Computed values

According to r2SCAN meta-GGA, the (111) surface of SrPd4Si (space group Pnma) has a surface energy of 1.19 J/m². According to r2SCAN+rVV10, Cs$_2$LiVO$_4$ (space group Cmc2$_1$) has a shear modulus of 12 GPa and a Young's modulus of 34 GPa. In experiments on SnO2 (P42/mnm), the highest zone-centre phonon is 782 cm⁻¹ (rutile, single crystal, B2g). At the r2SCAN, harmonic level, rutile tin dioxide shows a lowest optical phonon at Γ (negative if imaginary) by r2SCAN of 119 cm⁻¹, a highest phonon at Γ without the LO shift by r2SCAN of 764 cm⁻¹, a lowest phonon among the waves that double the cell (negative if imaginary) by r2SCAN of 83 cm⁻¹, a most imaginary phonon (negative, or 0 if there is none) by r2SCAN of 0 cm⁻¹, a top of the phonon spectrum by r2SCAN of 764 cm⁻¹ and a mean phonon frequency by r2SCAN of 385 cm⁻¹. Experimentally, ScNi5 (P6/mmm) has a volume of 12.34 Å³/atom (diffraction). At the r2SCAN meta-GGA level, ScNi$_5$ (space group F$\bar{4}$3m) shows a volume of 12.2 Å³ per atom. At the r2SCAN meta-GGA level, wolframite indium tantalate shows a magnetic moment of 0.00 μB per atom. According to r2SCAN+rVV10, the aluminum thiophosphate (001) surface (space group P$\bar{4}$2c) has a surface energy of 0.14 J/m². According to r2SCAN meta-GGA, Sc3TaN4 (space group Cmmm) has a shear modulus of 188 GPa and a Young's modulus of 450 GPa. According to r2SCAN+D4, C14H12O3N4 (space group P21) has a shear modulus of 8 GPa and a Young's modulus of 21 GPa. At the r2SCAN meta-GGA level, MoZn3 (space group Pm-3m) shows a shear modulus of 89 GPa and a Young's modulus of 224 GPa. Measurements on MgIr2 (P63/mmc) find a volume of 16.17 Å³/atom (diffraction). At the revTPSS level, C14 MgIr$_2$ shows a volume of 16.0 Å³ per atom. According to AFQMC on cohesion (against r2SCAN), stannite CuZn$_2$InS$_4$ (space group I$\bar{4}$2m) has a correction by AFQMC to the cohesive energy of 0.04 eV per atom. According to r2SCAN meta-GGA, ErNbSi (space group P4/nmm) has a density of 7.86 g/cm³, an energy above competing phases of -35 meV/atom and a states at Fermi level of 0.38 per eV per atom. According to DFT (PBEsol), Ga2GeSe (space group I-42d) (compare: mixture) has a volume in PBEsol of 23.60 Å³ per atom and a formation energy in PBEsol of -0.265 eV per atom. At the r2SCAN meta-GGA level, the Zr$_2$ZnIn$_3$ (151) surface (space group Cmmm) shows a surface energy of 1.29 J/m². According to r2SCAN meta-GGA, Ag2HgSnTeSe3 (space group Cm) has a magnetic moment of 0.00 μB per atom. At the r2SCAN meta-GGA level, Fe$_5$Ge (space group P4/mmm) shows a density of 8.02 g/cm³, an energy above competing phases of 76 meV/atom, a cohesive energy of 4.52 eV/atom and a states at Fermi level of 0.49 per eV per atom.